Simulation summary

We ran PBEsol on Ba<sub>2</sub>IrO<sub>4</sub> (I4/mmm, tetragonal) (+1.6% isotropic strain within the (100) plane) and found that its volume is 15.2 Å3/atom. When SrLi<sub>2</sub>SiTe<sub>4</sub> (P-42<sub>1</sub>m, tetragonal) is calculated with PET-OMAD-S (machine-learned potential), the volume is 30.9 Å3/atom. We ran PBEsol on orthorhombic KTi2F7 (#65) and found that its volume is 13.0 Å3/atom. When RuCo<sub>3</sub>Ag (R3m, rhombohedral) (at 8 gigapascals) is calculated with PBEsol, the volume is 12.0 Å3/atom. When LaTlSe<sub>2</sub> (R-3m, rhombohedral) is calculated with PBEsol, the volume is 30.8 Å3/atom. When WTl<sub>2</sub>OF<sub>5</sub> (I4mm, tetragonal) is calculated with r2SCAN, the volume is 18.2 Å3/atom. We ran TM on MgBi2O6 (P42/mnm) (+1.5% uniaxial strain along [110]) and found that its volume is 13.0 Å3/atom. We ran EAM (force field) on Co4NiAl5 (P4/mmm) and found that its volume is 13.1 Å3/atom. When Mn<sub>2</sub>Pd<sub>4</sub>InSb (R-3m, rhombohedral) is calculated with MACE-MPA-0 (machine-learned potential), the volume is 16.7 Å3/atom. We ran PET-OMat-S (machine-learned potential) on cobalt sulfarsenide (P2<sub>1</sub>/c, monoclinic) and found that its volume is 15.0 Å3/atom. Experimentally, CoAsS (Pca21) has a volume of 14.51 Å³/atom (diffraction). When CdZrN2 (I41/amd) (+0.5% uniaxial strain along [001]) is calculated with r2SCAN, the volume is 13.0 Å3/atom. We ran EAM (force field) on MoNiAg<sub>2</sub>Al<sub>6</sub> (Amm2, orthorhombic) (remark: doubtful: it relaxed to a cell whose proportions differ from the given one's by over 8%) and found that its volume is 16.8 Å3/atom. When LiVSe<sub>2</sub> (R3m, rhombohedral) (+0.75% isotropic strain within the (0001) plane) is calculated with PBEsol, the volume is 16.5 Å3/atom. We ran PBEsol on Cd<sub>7</sub>Sn<sub>2</sub> (P-31m, trigonal) and found that its volume is 22.5 Å3/atom. When MnFe<sub>2</sub> (Fmmm, orthorhombic) (-0.8% isotropic strain within the (001) plane) is calculated with MEAM (force field), the volume is 11.8 Å3/atom. We ran HSE06 on Sc<sub>4</sub>Po<sub>3</sub>Te (Pm-3m, cubic) and found that its volume is 26.9 Å3/atom. When Nb<sub>5</sub>CoZn<sub>4</sub> (P4/mmm, tetragonal) is calculated with PET-OMat-S (machine-learned potential), the volume is 15.9 Å3/atom. When WMo<sub>3</sub> (P2/m, monoclinic) (under uniaxial strain of -0.75% in the [001] direction) is calculated with PBEsol, the volume is 15.4 Å3/atom. We ran GFN1-xTB (tight binding) on Ga<sub>2</sub>Al<sub>2</sub>NP<sub>3</sub> (Cm, monoclinic) and found that its volume is 19.4 Å3/atom. When GaAlAs<sub>2</sub> (P3m1, trigonal) is calculated with LDA, the volume is 22.3 Å3/atom. We ran r2SCAN on Na<sub>2</sub>Li<sub>2</sub>MgZnTe<sub>4</sub> (Cm, monoclinic) (under uniaxial strain of +2.4% in the [010] direction) and found that its volume is 27.5 Å3/atom. When potassium hypochromate (I-42m, tetragonal) is calculated with CHGNet 0.3.0 (machine-learned potential), the volume is 19.2 Å3/atom. When GeHfO<sub>3</sub> (R3m, rhombohedral) is calculated with LDA, the volume is 13.5 Å3/atom. When TaMo6Cr (C2/m) (Cmmm order) is calculated with r2SCAN, the volume is 15.4 Å3/atom.